DFT results

With GLLB-SC, we obtain for a nanosheet of MoSe2 (two monolayers in the same orientation, selenium above selenium) a theoretical energy gap of 2.0 eV.
With hybrid DFT (HSE06), we obtain for a nanosheet of PtSSe (2L, parallel, top-layer S over bottom-layer Pt) a theoretical energy gap of 1.4 eV.
With LAK, we obtain for Si3CSn2 (space group Cm, no. 8) (remark: doubtful: it includes the strain energy of another functional's geometry) a formation energy per atom of 0.5 eV per atom.
With MACE-MPA-0 (machine-learned potential), we obtain for Mg3AsP (space group P-3m1, no. 164) (2:2 superlattice) an elastic stiffness constant C44 of 21.16 GPa, a ν (Hill average) of 0.387, an isotropic aggregate V_P of 5.211 km s⁻¹, a transverse acoustic velocity v_T in polycrystalline form of 2.236 km s⁻¹ and an elastic Debye temperature θ_D of 273.6 K.
Calculations on PtAu (space group Cmme, no. 67) (2:2 superlattice) with DFT (PBEsol) yield an average distance from Pt to its 10 nearest neighbors of 2.767 angstrom.
Calculations on ordered Cd0.5Hg0.5O (space group P4/nmm, no. 129) (2:2 superlattice) with DFT (PBEsol) yield a theoretical energy gap of 0.0 eV.
Calculations on TiNbRu4Al2 (space group P4/mmm) (1 + 1 superlattice) with revPBE (remark: doubtful: the average over energy may be far from the value at the Fermi level itself, and can even change the other way) yield a DOS within ~0.4 eV of E_F of 0.384 states/eV per atom.
Calculations on CoCu (space group P-3m1, no. 164) with EAM (force field) yield a volume per atom of 12 Å³ per atom.
With DFT (PBE), we obtain for alpha-Zr (space group P6_3/mmc, no. 194) a volume per atom of 23 Å³ per atom. When Zr (P63/mmc) is measured, the volume is 23.28 Å³/atom (diffraction).
Calculations on a nanosheet of ScSbSe2Te (2L, θ = 180°, Te atop Se) with LDA (VWN) (remark: doubtful: the gap is so narrow that the bands may be crossed or inverted) yield a theoretical energy gap of 0.0 eV.
With rev-vdW-DF2, we obtain for a nanosheet of MoS2 (bilayer, 0° twist, S at the hollow site) (remark: doubtful) an E_vac − E_CBM of 4.4 eV.
Calculations on Ti4CN (space group I-4m2, no. 119) with AM05 yield a formation energy per atom of -1.1 eV per atom.
With r²SCAN+rVV10, we obtain for NbWS2Te2 (space group R3m, no. 160) (1:1 superlattice) (remark: doubtful) a DOS within ~0.4 eV of E_F of 0.420 states/eV per atom.
Calculations on a nanosheet of Bi2Se3 with hybrid DFT (HSE06) yield an E_vac − E_CBM of 4.9 eV.
With r²SCAN+D3(BJ), we obtain for ordered SrSe0.5S0.5 (space group P4/mmm, no. 123) (1:1 superlattice) a hole effective mass m_h* harmonically averaged over directions of 0.505 mₑ.
Calculations on WS2 (space group P6_3/mmc, no. 194) with DFT (PBEsol) yield a hole effective mass m_h* harmonically averaged over directions of 0.632 mₑ. Measurements on WS2 (single layer, P63/mmc) find a hole mass of 0.39 m_e (monolayer, film, 300 K, parabolic fit of ARPES bands).
Calculations on ordered ThNBr0.5Cl0.5 (space group P2_1/m, no. 11) (2:2 superlattice) with DFT (PBEsol) yield a conduction-band effective mass of 0.64 mₑ.
With DFT (PBEsol), we obtain for TaNbTiCN2 (space group P1) (2 + 2 superlattice) a DOS within ~0.4 eV of E_F of 0.421 states/eV per atom.
With SCAN, we obtain for a nanosheet of BSb an E_vac − E_CBM of 4.2 eV.
Calculations on InGaB2P2Sb2 (space group P3m1) (3 + 3 superlattice) with DFT (LDA) yield a formation energy per atom of 0.1 eV per atom.
Calculations on a nanosheet of NbSe2 (two monolayers in the same orientation, selenium above selenium) with DFT (LDA) yield a work function φ of 5.8 eV.
Calculations on ordered Si0.5Ge0.5Te0.5S1.5 (space group P1, no. 1) (1:1 superlattice) with DFT (PBE) yield a conduction-band effective mass of 0.85 mₑ.
Calculations on Nb6IrAu (space group Pm-3, no. 200) (1:1 superlattice) with PET-MAD-S 1.6 (machine-learned potential) yield a compression modulus of 167 GPa.
Calculations on HgGeO3 (space group R-3c, no. 167) with DFT (PBE) yield a volume per atom of 11 Å³ per atom.
Calculations on Cr3Si-type Mo3Pt with DFT (PBE) yield a volume per atom of 16 Å³ per atom. When it is measured, the volume is 15.50 Å³/atom (diffraction).
Calculations on ordered In0.5Al0.25Ga0.25P (space group Pm, no. 6) (1:1 superlattice) with DFT (PBE) yield an average distance from Ga to its 4 nearest neighbors of 2.436 angstrom and an average distance from Al to its 4 nearest neighbors of 2.425 angstrom.
Calculations on HfZrCN (space group C2/m, no. 12) (1:1 superlattice) with PET-OMAD-S (machine-learned potential) yield a formation energy per atom of -1.5 eV per atom.
With DFT (PBE), we obtain for a nanosheet of TiSe2 (2L, parallel, top-layer Se over bottom-layer Ti) (remark: doubtful) a VBM depth below vacuum of 6.0 eV.
With rSCAN, we obtain for ZrSSe (space group P3m1, no. 156) a theoretical energy gap of 0.7 eV. When ZrSSe (alloy, P-3m1) is measured, the band gap is 1.32 eV (optical absorption).
With DFT (LDA), we obtain for PbSnSeTe (space group P4/mmm, no. 123) a formation energy per atom of -0.3 eV per atom.
Calculations on MnFeCoNi2 (space group Pc, no. 7) (2:2 superlattice) with DFT (PBE) yield a volume per atom of 12 Å³ per atom.
With DFT (PBEsol), we obtain for HfNbVTiSi8 (space group Amm2, no. 38) (2:2 superlattice) a formation energy per atom of -0.5 eV per atom.